Calculated properties

According to DFT-PBE, Sm$_{3}$MnGaS$_{7}$ (P6$_{3}$, no. 173) has a lattice constant a of 9.883 Å and a lattice constant c of 6.163 Å. Measurements on it find a = 9.8, c = 6.07 Å.
According to DFT (r2SCAN), cinnabar-type mercuric telluride (remark: doubtful) has a lattice constant a of 4.675 Å.
At the DFT-PBE level, PtPdF8 (C2) (+0.5% uniaxial strain along [100]) shows a lattice constant a of 9.537 Å, a lattice constant b of 6.038 Å, a lattice constant c of 6.717 Å, a density of 5.511 g/cm³, a mean distance to the nearest neighbour of 1.928 Å and a shortest distance from Pt to its first shell of neighbours of 1.891 Å.
According to PBE+U, Sr$_{11}$Eu$_{3}$Sn$_{3}$P$_{12}$ (R3, no. 146) has a lattice constant a of 12.81 Å and a lattice constant c of 17.16 Å.
According to DFT-PBE, Pb$_{6}$S$_{3}$SeTe$_{2}$ (C2/m, no. 12) (+1% biaxial strain parallel to (100)) has a lattice constant a of 14.55 Å, a lattice constant b of 4.446 Å, a lattice constant c of 12.59 Å, a density of 7.569 g/cm³, a mean distance to the nearest neighbour of 3.065 Å and a shortest distance from Se to its first shell of neighbours of 3.138 Å.
According to DFT-PBEsol, SnSi$_{4}$C$_{3}$Ge$_{2}$ (R3m, no. 160) (at a pressure of 3 GPa) has a lattice constant a of 3.424 Å, a lattice constant c of 43.83 Å, a density of 4.615 g/cm³, a mean distance to the nearest neighbour of 1.997 Å, a shortest distance from Sn to its first shell of neighbours of 2.128 Å and a longest distance from Sn to its first shell of neighbours of 2.128 Å.
According to DFT-PBEsol, ordered MgSn$_{0.5}$Ge$_{0.5}$N$_{2}$ (Pc, no. 7) (-1% [001] uniaxial strain) has a lattice constant a of 5.320 Å, a lattice constant b of 5.730 Å, a lattice constant c of 8.497 Å, a density of 4.812 g/cm³, a mean distance to the nearest neighbour of 1.939 Å and a shortest distance from Mg to its first shell of neighbours of 2.045 Å.
At the DFT-PBE level, Sn3SiGe4 (P3m1) (+1.5% biaxial strain in the (0001) plane) shows a lattice constant a of 4.341 Å, a lattice constant c of 14.00 Å, a density of 4.905 g/cm³, a mean distance to the nearest neighbour of 2.603 Å, a shortest distance from Sn to its first shell of neighbours of 2.621 Å and a longest distance from Sn to its first shell of neighbours of 2.715 Å.
At the DFT-PBE level, orthorhombic SrCuO$_{2}$ (-0.5% biaxial strain parallel to (001)) shows a lattice constant a of 3.631 Å, a lattice constant b of 16.11 Å, a lattice constant c of 4.002 Å, a density of 5.195 g/cm³, a mean distance to the nearest neighbour of 2.041 Å and a shortest distance from O to its first shell of neighbours of 1.899 Å. In experiments on SrCuO2 (orthorhombic zigzag-chain, Cmcm), a = 3.577, b = 16.342, c = 3.918 Å (single crystal, Cmcm setting, on the paper's own axes). In experiments on unstrained SrCuO2 (Cmcm), the density is 5.32 g/cm³ (single crystal, X-ray density).
According to DFT-PBEsol, SnTi2O6 (C2) (+0.5% biaxial strain in the (001) plane) has a lattice constant a of 9.910 Å, a lattice constant b of 5.585 Å, a lattice constant c of 6.166 Å, a density of 3.021 g/cm³, a mean distance to the nearest neighbour of 1.819 Å and a shortest distance from Ti to its first shell of neighbours of 1.803 Å.
According to r2SCAN+rVV10, Ge$_{2}$BiSbTe$_{5}$ (R3m, no. 160) has a lattice constant a of 4.239 Å, a lattice constant c of 53.98 Å, a density of 6.606 g/cm³ and a mean distance to the nearest neighbour of 2.952 Å.
According to DFT-PBE, SmMn$_{6}$Ge$_{4}$Si$_{2}$ (P6/mmm, no. 191) has a lattice constant a of 5.151 Å and a lattice constant c of 8.144 Å.
According to DFT (r2SCAN), AgHgAsS3 (Cc) has a lattice constant a of 6.698 Å, a lattice constant b of 11.35 Å, a lattice constant c of 7.845 Å, a density of 5.848 g/cm³, a mean distance to the nearest neighbour of 2.344 Å and a β of the conventional cell of 114.0 °. Experiment gives AgHgAsS3 (Cc) a = 6.643, c = 7.732 Å (X-ray diffraction, on the paper's own axes) and a density of 6.11 g/cm³ (laffittite).
According to DFT-PBEsol, K2TaNbO6 (Pmm2) has a lattice constant a of 3.981 Å, a lattice constant b of 5.654 Å, a lattice constant c of 5.659 Å, a density of 5.841 g/cm³ and a mean distance to the nearest neighbour of 2.110 Å.
At the DFT-PBEsol level, MnCo3PbGa3 (R3) (-2% biaxial strain in the (0001) plane) shows a lattice constant a of 6.623 Å, a lattice constant c of 8.607 Å, a density of 9.876 g/cm³, a mean distance to the nearest neighbour of 2.420 Å, a shortest distance from Pb to its first shell of neighbours of 2.589 Å and a longest distance from Pb to its first shell of neighbours of 3.051 Å.
According to PBE+U, FeI$_{3}$O$_{9}$ (P6$_{3}$, no. 173) has a lattice constant a of 9.330 Å and a lattice constant c of 5.438 Å.
According to DFT-PBE, MgHfSi$_{2}$O$_{7}$ (C2, no. 5) has a lattice constant a of 6.564 Å, a lattice constant b of 8.493 Å, a lattice constant c of 4.759 Å, a density of 4.780 g/cm³, a mean distance to the nearest neighbour of 1.717 Å and a β of the conventional cell of 103.7 °.
At the DFT-PBE level, MnFe$_{2}$ (P$\bar{3}$m1, no. 164) shows a lattice constant a of 4.012 Å, a lattice constant c of 2.427 Å, a density of 8.178 g/cm³, a mean distance to the nearest neighbour of 2.427 Å, a shortest distance from Mn to its first shell of neighbours of 2.427 Å and a longest distance from Mn to its first shell of neighbours of 2.455 Å.
At the DFT-PBEsol level, MnFe$_{3}$Ni$_{3}$Co (Pmm2, no. 25) shows a lattice constant a of 4.008 Å, a lattice constant b of 8.027 Å, a lattice constant c of 5.453 Å, a density of 8.660 g/cm³, a mean distance to the nearest neighbour of 2.396 Å and a shortest distance from Co to its first shell of neighbours of 2.401 Å.
According to DFT-PBE, ordered In$_{0.5}$Ga$_{0.5}$P$_{0.5}$Sb$_{0.5}$ (P3m1, no. 156) (+1.6% biaxial strain parallel to (0001)) has a lattice constant a of 4.342 Å, a lattice constant c of 7.116 Å, a density of 4.821 g/cm³, a mean distance to the nearest neighbour of 2.611 Å, a shortest distance from P to its first shell of neighbours of 2.579 Å and a longest distance from P to its first shell of neighbours of 2.587 Å.
According to DFT-PBEsol, LiNbS$_{3}$ (R$\bar{3}$, no. 148) (-1.5% [1$\bar{1}$00] uniaxial strain) has a lattice constant a of 6.081 Å, a lattice constant c of 17.41 Å, a density of 3.470 g/cm³, a mean distance to the nearest neighbour of 2.365 Å, a shortest distance from S to its first shell of neighbours of 2.330 Å and a longest distance from S to its first shell of neighbours of 2.589 Å.
At the DFT (r2SCAN) level, double perovskite Ba₂CoMoO₆ shows a lattice constant a of 8.057 Å, a density of 6.673 g/cm³, a mean distance to the nearest neighbour of 2.135 Å, a shortest distance from O to its first shell of neighbours of 1.937 Å and a longest distance from O to its first shell of neighbours of 2.091 Å. In the lab, Ba2CoMoO6 (Fm-3m) shows a = 8.086 Å (diffraction).
According to DFT-PBE, MnFePt$_{2}$ (I$\bar{4}$m2, no. 119) (-0.5% [001] uniaxial strain) has a lattice constant a of 3.782 Å, a lattice constant c of 7.976 Å, a density of 14.58 g/cm³, a mean distance to the nearest neighbour of 2.674 Å, a shortest distance from Mn to its first shell of neighbours of 2.674 Å and a longest distance from Mn to its first shell of neighbours of 2.748 Å.
According to DFT-PBEsol, sodium niobium oxide (Amm2, no. 38) has a lattice constant a of 3.912 Å, a lattice constant b of 5.594 Å, a lattice constant c of 5.644 Å, a density of 4.407 g/cm³ and a mean distance to the nearest neighbour of 2.016 Å. In the lab, NaNbO3 (lueshite, Pbcm) shows a density of 4.44 g/cm³.